formula; symmetry; system; measured; functional; computed minimum direct band gap [eV]
β-lithium antimonide; -; +1.6% biaxial strain in the (001) plane; Li3Sb (Fm-3m): smallest direct gap = 3.1 eV (film, optical); r²SCAN; 3.044
GaAlSb2; P-4m2, #115; at 6 GPa; -; GW (G0W0 from PBEsol); 1.314